First-principles data

CuTlO [Cmcm, #63] by LDA (remark: without LO-TO splitting) → highest-frequency Γ mode without LO–TO splitting 604 cm-1
ZrSiO4 (zirconium silicate) [Cmmm, #65], P = 3 GPa by MACE-MPA-0 (machine-learned potential) (remark: without LO-TO splitting) → highest-frequency Γ mode without LO–TO splitting 819 cm-1 [expt.: ZrSiO4 (zircon, tetragonal, I41/amd) at ambient pressure: highest zone-centre phonon = 1008 cm⁻¹ (Raman spectroscopy)]
SnAlSr [P-6m2, #187] by PBEsol (remark: without LO-TO splitting) → highest-frequency Γ mode without LO–TO splitting 321 cm-1
C40 chromium disilicide [P6222, #180] by vdW-DF-cx (remark: without LO-TO splitting) → highest-frequency Γ mode without LO–TO splitting 483 cm-1 [expt.: highest zone-centre phonon = 456 cm⁻¹ (single crystal, 295 K, circularly polarised Raman)]
Ga7P6As [Cm, #8] by PET-MAD-S 1.6 (machine-learned potential) (remark: without LO-TO splitting) → highest-frequency Γ mode without LO–TO splitting 371 cm-1
MgCdPI [P3m1], -1% biaxial strain in the (0001) plane by LDA (remark: without LO-TO splitting) → highest-frequency Γ mode without LO–TO splitting 401 cm-1
MoP (molybdenum phosphide) [P-6m2, #187], -3% isotropic strain within the (10-10) plane by vdW-DF-cx (remark: without LO-TO splitting) → highest-frequency Γ mode without LO–TO splitting 436 cm-1 [expt.: unstrained MoP (P-6m2): highest zone-centre phonon = 409 cm⁻¹ (single crystal, Raman at room temperature)]
ordered Si0.5Ge0.5 [P-3m1, #164] by PET-OMAD-S (machine-learned potential) (remark: without LO-TO splitting) → highest-frequency Γ mode without LO–TO splitting 477 cm-1 [expt.: Si0.5Ge0.5 (diamond-type random alloy, Fd-3m): highest zone-centre phonon = 490 cm⁻¹ (film, 300 K, Raman scattering)]
wurtzite magnesium telluride, +2.4% equibiaxial strain in (0001), other strain components zero by PBEsol (remark: without LO-TO splitting) → highest-frequency Γ mode without LO–TO splitting 245 cm-1
Al3B3As4P2 [Amm2] by PET-OMat-S+D3(BJ) (machine-learned potential) (remark: without LO-TO splitting) → highest-frequency Γ mode without LO–TO splitting 833 cm-1
GdGa3O6 [C2/m] by PBE (remark: without LO-TO splitting) → highest-frequency Γ mode without LO–TO splitting 734 cm-1
Ga4SeS3 [Pm] by r2SCAN (remark: without LO-TO splitting) → highest-frequency Γ mode without LO–TO splitting 387 cm-1
PbSiBi2 [P3m1, #156] by PET-MAD-S 1.6 (machine-learned potential) (remark: without LO-TO splitting) → highest-frequency Γ mode without LO–TO splitting 242 cm-1
CoRuNi2Si4 [Pm] by MACE-MPA-0 (machine-learned potential) (remark: without LO-TO splitting) → highest-frequency Γ mode without LO–TO splitting 384 cm-1
ordered Ge0.5Si0.5O2 [Cmmm, #65], +0.8% isotropic strain within the (001) plane by PBEsol (remark: without LO-TO splitting) → highest-frequency Γ mode without LO–TO splitting 856 cm-1
Nb2W2CN [P4mm] by PET-OMat-S (machine-learned potential) (remark: without LO-TO splitting) → highest-frequency Γ mode without LO–TO splitting 634 cm-1